Computed values

AcSeS (P2_1/c, #14) was studied in r²SCAN+rVV10, where its E above hull equals 0.0 meV/atom, its cohesion energy equals 5.37 eV/atom, its ρ_calc equals 7.05 g/cm³ and its SOC-corrected formation energy equals -2.158 eV/atom.
Within r²SCAN+rVV10, ScAgCa2Te4 (P2/m, #10) is found to have a calculated direct gap E_g^dir of 0.78 eV and a calculated band gap with SOC of 0.31 eV.
Ca4N4Se (Pnma) was studied in HSE06, where its calculated band-gap energy equals 0.00 eV.
Sn2PtIr (P-3m1, #164) was studied in r2SCAN, where its elastic stiffness C11 equals 203 GPa, its elastic stiffness C12 equals 143 GPa, its elastic stiffness C13 equals 104 GPa, its elastic stiffness C33 equals 322 GPa, its elastic stiffness C44 equals 80.5 GPa and its elastic stiffness C14 equals 3.1 GPa.
K3PtIn3O8 (R-3m) was studied in r2SCAN, where its unsigned quadrupole coupling constant (QCC) of In equals 187 MHz and its In NQR frequency ν_NQR (highest line) equals 31.2 MHz.
RbLu(SeO3)2 (P63mc) was studied in r2SCAN, where its electron effective mass in the ab plane equals 1.4 m_e and its m_e* along c equals 2.2 m_e.
Within r2SCAN, AlZn4Ag (F-43m, #216) is found to have a Re ε_r at 633 nm wavelength of -28 and an imaginary part of the dielectric constant at a wavelength of 633 nm of 38.
Na5Dy4Si4O16F (I-4) was studied in r2SCAN, where its shear modulus equals 55.7 GPa, its modulus of elasticity equals 145 GPa, its Poisson's ratio equals 0.30, its ρ_calc equals 5.33 g/cm³, its incompressibility K equals 119 GPa and its A^U equals 0.12.
Within r2SCAN, K4Si23 (Pm-3n) is found to have a V/N of 20.2 Å³/atom. As measured, it has a volume of 20.24 Å³/atom (diffraction).
Within r²SCAN+U, SnNiAg2F8 (P2/m, #10) is found to have a V/N of 14.9 Å³/atom.
Within r2SCAN, BaPtIn5 (P4/mmm) is found to have an optical absorption per unit volume of a small spherical particle in water between 400 and 700 nm of 17 μm²/μm³ and an optical absorption per unit volume of a small spherical particle in water between 700 and 1350 nm of 3.5 μm²/μm³.
GeVSe3 (P-1, #2) was studied in r²SCAN+rVV10, where its effective mass of holes at 11° to the ac-plane normal equals 4.4 m_e, its hole effective mass at 8° from the a axis equals 6.3 m_e and its hole effective mass at 8° from the c* axis equals 26 m_e.
HfY2Na2Se6 (C2/m, #12) was studied in r²SCAN+rVV10 shifted to the HSE06 gap, where its static refractive index n(0) equals 2.47, its optical dielectric constant equals 6.10, its real part of the complex refractive index at 589 nm equals 2.69, its long-wavelength birefringence equals 0.209, its birefringence at 589 nm equals 0.306 and its direct absorption onset at α = 1 μm⁻¹ equals 3.09 eV.
CdK4O3 (Cc, #9) was studied in r2SCAN, where its V/N equals 22.0 Å³/atom.
Within r2SCAN, Y2MgCBi (P4/mmm) is found to have an E_f of -0.60 eV/atom.
Within r2SCAN, LaBiSnO6 (P-31c) is found to have a number of 5d electrons per lanthanum atom in filled states of 1.0, a normalized first moment of the occupied La 5d projected density of states about the VBM of -2.07 eV, a number of 4f electrons per lanthanum atom in filled states of 0.2, a normalized first moment of the occupied La 4f projected density of states about the VBM of -1.10 eV, a number of 6s electrons per bismuth atom in filled states of 1.0 and a normalized first moment of the occupied Bi 6s projected density of states about the VBM of -8.20 eV.